First-principles data

| Compound | Space group | Case | Method | Result | experiment |
|---|---|---|---|---|---|
| O3Pb2 | P21/c | at 16 GPa | r2SCAN meta-GGA | static dielectric constant 26.8 | O3Pb2 (P21/c) at ambient pressure: static permittivity = 15 (powder, 300 K, dielectric measurement) |
| AsIn4NP2 | Pmm2 | - | DFT-LDA | atomic volume 22.7 Å³/atom | - |
| AsClTe | P3m1 | - | HSE06+D3 | theoretical E_gap 1.79 eV | - |
| O3SeSnSr2 | Ama2 | - | r2SCAN+rVV10 | theoretical smallest valence-to-conduction band gap at the same k-point 2.500 eV | - |